DFT results

We ran r2SCAN+D3(BJ)-ATM on RaSnO3 (space group Pm-3m) and found that its formation energy is -2.4 eV/atom.

When MgAl2O4 (space group Imma) is calculated with rigid-ion Morse (force field), the energy relative to the Fd-3m structure is -16.61 meV/atom.

We ran DFT (r2SCAN) on Ga2CS (space group I-42d) ((100) plane strained biaxially by -1.2%) (remark: doubtful: two programs disagree under PBEsol) and found that its volume is 16 Å³/atom.

When AuBiW2O8 (space group P-1) is calculated with vdW-DF-C09 (remark: doubtful), the hole mass (harmonic mean over directions) is 2.317 m_e.

When MoMnFeAl (space group P4mm) ((100) plane strained biaxially by +1.2%) is calculated with HSEsol, the density of states within about 0.2 eV of the Fermi level is 0.207 states/eV per atom, the mean Fermi velocity is 3.898 10⁵ m/s, the energy relative to the unstrained cell is 5.694 meV/atom and the mean in-plane stress, positive in tension is 6.075 GPa.

We ran DFT (r2SCAN) on CaZnSn (space group P63mc) (1.5 GPa) and found that its lattice constant a is 4.612 Å, its lattice constant c is 7.474 Å, its density is 5.407 g/cm³, its mean distance to the nearest neighbour is 2.837 Å, its shortest distance from Sn to its first shell of neighbours is 2.750 Å and its longest distance from Sn to its first shell of neighbours is 3.387 Å. In the lab, CaZnSn (P63mc) at ambient pressure shows a = 4.655, c = 7.628 Å (diffraction).

When ScAlN2 (space group R3m) is calculated with DFT (r2SCAN) (remark: without LO-TO splitting), the highest zone-center phonon frequency is 784 cm-1.

We ran DFT (PBEsol) on Mg2GeO4 (space group Fd-3m) (+2% biaxial strain in the (001) plane, other dimensions held) and found that its lowest optical phonon at the zone centre (negative if imaginary) is 182.9 cm⁻¹, its mean electronic relative permittivity is 3.501, its long-wavelength refractive index (mean over directions) is 1.871 and its birefringence (extraordinary less ordinary index) is -0.011. Experiment gives unstrained Mg2GeO4 (spinel, Fd-3m) a refractive index of 1.768 (at 589 nm).

When CsRbIn2I6 (space group Cm) is calculated with AM05, the calculated band gap is 2.3 eV.

When HfZrTaCu (space group I4/mmm) is calculated with hybrid DFT (HSE06), the density of states within about 0.4 eV of the Fermi level is 0.687 states/eV per atom, the shear modulus (Hill average) is 46.31 GPa, the Young's modulus (Hill average) is 124.5 GPa, the highest zone-centre vibration of the computed cell is 189.5 cm⁻¹, the Poisson's ratio (Hill average) is 0.344 and the longitudinal speed of sound in a polycrystal is 4.156 km/s.

We ran WC on Ca4ZnSe5 (space group I-4m2) and found that its volume is 31 Å³/atom.

We ran SevenNet-l3i5 (machine-learned potential) on NaRbSeO4 (space group I-4) (remark: without LO-TO splitting) and found that its highest zone-center phonon frequency is 820 cm-1.

We ran DFT (PBEsol) on Cs2AgI (space group R3m) and found that its volume is 54 Å³/atom.

We ran DFT-LDA on Ta2PtCu3 (space group R-3m) (using the Ta2PtAl3 cell parameters) and found that its density of states within about 0.2 eV of the Fermi level is 1.192 states/eV per atom.

We ran DFT (PBEsol) on D022 TaAl3 and found that its density of states within about 0.2 eV of the Fermi level is 0.170 states/eV per atom, its mean Fermi velocity is 3.365 10⁵ m/s, its Drude plasma energy (mean over directions) is 1.979 eV, its Drude plasma energy (in the basal plane) is 1.931 eV, its Drude plasma energy (along c) is 2.073 eV and its resistivity times mean free path, ρλ (mean over directions) is 50.07 10⁻¹⁶ Ω m².

When Ag2RhO2F (space group P-3m1) is calculated with SOGGA11 (remark: doubtful: the cell is unstable against strain in DFT), the elastic constant C11 is 113.5 GPa, the elastic constant C12 is 68.33 GPa, the elastic constant C13 is 57.41 GPa, the elastic constant C33 is 65.08 GPa and the elastic constant C44 is -72.23 GPa.

When Mg2SiO4 (space group Cmc21) is calculated with MS0, the volume is 9 Å³/atom. Experimentally, Mg2SiO4 (Pnma) has a volume of 10.33 Å³/atom (298 K, diffraction).

We ran DFT (r2SCAN) on CdAl4As4Te (space group R3m) and found that its mean electron effective mass is 0.34 m_e.

When KRhSe2 (space group R-3m) is calculated with RS-DDH, the calculated band gap is 1.5 eV.

When Ti2Cd (space group C2/m) is calculated with DFT (r2SCAN), the highest zone-centre vibration of the computed cell is 298.8 cm⁻¹.

We ran DFT (PBEsol) on WMoIrRu (space group Pmmm) and found that its formation energy is -0.1 eV/atom.

We ran PET-MAD-S 1.6+D3(BJ) (machine-learned potential) on Ra3Sr3SO5 (space group Cm) and found that its highest zone-centre vibration of the computed cell is 401.8 cm⁻¹ and its energy of mixing from RaSrS2 and RaSrO2 in the R-3m structure is 32.66 meV/atom.

When InSb is calculated with optB86b-vdW, the calculated band gap is 0.0 eV. Experiment gives it a band gap of 0.24 eV (zinc blende).

We ran DFT (r2SCAN) on In2GaAlP4 (space group Pm) (-3% uniaxial strain along [010], other dimensions held) and found that its calculated smallest direct gap is 1.398 eV.

We ran PBEsol+DMFT on PdNi2In (space group P4/mmm) and found that its largest lasting moment of a d shell in the paramagnet is 0.310 μB, its largest instantaneous moment of a d shell is 1.007 μB and its mass enhancement of the quasiparticles is 2.208.

We ran TM on K3Co2BiO6 (space group C2/m) (remark: not the ground state) and found that its density of states within about 0.4 eV of the Fermi level is 0.443 states/eV per atom, its spin polarisation near the Fermi level is -97.01 % and its largest spin moment on one atom is 2.639 μB.

When NaLiMgTe2 (space group P3m1) is calculated with DD-RSH-CAM, the calculated band gap is 3.1 eV.

We ran DFT-LDA on CaGa3 (space group Pm-3m) and found that its bulk modulus is 56 GPa.

When Ba3STe2 (space group I4/mmm) is calculated with DFT-LDA, the formation energy is -2.0 eV/atom.

We ran PET-OMAD-S+D3(BJ) (machine-learned potential) on Mg2SSe (space group R-3m) ((0001)-plane biaxial strain: +1%, cell clamped out of plane) (remark: without LO-TO splitting) and found that its highest zone-center phonon frequency is 342 cm-1.

We ran LAK on ZrMoZn4 (space group F-43m) (+1% biaxial strain in the (111) plane) and found that its density of states within about 0.2 eV of the Fermi level is 0.405 states/eV per atom.

We ran DFT (PBEsol) on CsRbIn2I4 (space group C2) and found that its formation energy is -1.1 eV/atom.